According to GW (G0W0 from PBE), ordered Na0.5Li0.5S in P3m1, trigonal (+1.5% (0001) biaxial strain, out-of-plane dimension fixed) has a computed bandgap energy of 2.8 eV.
According to DFT-PBEsol, CaGeO2Pb5Sn in Amm2, orthorhombic has a density of 9.007 g/cm^3, a mean nearest-neighbour distance of 2.533 Å, a unit-cell parameter a of 5.092 Å, a unit cell dimension b of 9.180 Å and a mean distance between the lead site and the 2 closest atoms of 2.600 Å.
According to PBE+U, CoLa4NaO8 in Cmmm, orthorhombic has a unit-cell parameter a of 5.509 Å, a unit cell dimension b of 12.83 Å and a c lattice constant of 5.521 Å.
At the DFT-PBEsol level, Ba2InS5Sb in Cmc2_1, orthorhombic shows a density of 4.736 g/cm^3, a mean nearest-neighbour distance of 2.644 Å, a unit-cell parameter a of 4.124 Å, a unit cell dimension b of 18.12 Å, a c lattice constant of 12.60 Å and a mean radius of the first coordination shell around the sulfur site of 2.625 Å.
According to DFT-PBE, alpha-tin in Fd-3m, cubic has a Voigt–Reuss–Hill shear modulus of 19.89 GPa, a Young's modulus (Voigt–Reuss–Hill average) of 50.42 GPa, an elastic modulus C11 of 55.01 GPa, an elastic modulus C12 of 26.66 GPa, an elastic modulus C44 of 24.96 GPa and a VRH Poisson's ratio of 0.267. In the lab, it shows a C11 of 69 GPa (cubic, single crystal), a C12 of 29 GPa (diamond) and a C44 of 36.2 GPa (inelastic neutron scattering). In the lab, Sn (I41/amd) shows a shear modulus of 19 GPa (single crystal), a Young's modulus of 55 GPa (298 K) and a Poisson's ratio of 0.33 (293 K, annealed).
According to Buckingham (force field), anatase titanium dioxide (uniaxial [001] strain of -1.2%) has a strain energy Es of 0.868 meV per atom and a uniaxial stress σ (positive in tension) of -2.049 GPa.
At the SevenNet-l3i5 (machine-learned potential) level, Al2CoRu in P4/mmm, tetragonal ((001)-plane biaxial strain: -0.8%) shows a strain energy Es of 1.630 meV per atom and a direction-averaged in-plane stress σip (positive for tension) of -2.591 GPa.
At the PBE+D3(BJ) level, HfSe4Sn in P-3m1, trigonal (pressure: 1.5 GPa) shows an average volume per atom of 24 Å³ per atom.
At the DFT-PBEsol level, YPtBi in F-43m shows a speed of sound (longitudinal, polycrystalline) of 3.788 km s⁻¹, a transverse wave speed cT in a polycrystalline solid of 2.027 km s⁻¹ and a θD from elastic constants of 232.0 K. Experiment gives YPtBi (F-43m) a Debye temperature of 222 K (single crystal, calorimetric, relaxation calorimetry).
At the revTPSS level, Sb7V3 in Im-3m, cubic shows an electronic density of states near the Fermi level (within about 0.4 eV) of 0.846 states/eV per atom.
At the PBEsol+D3(BJ) level, TlSbO2 in P4mm (-2.25% biaxial strain in the (001) plane) shows an average volume per atom of 17 Å³ per atom.
At the DFT-PBEsol level, an isolated sheet of molybdenum ditelluride shows an E_vac − E_CBM of 3.7 eV.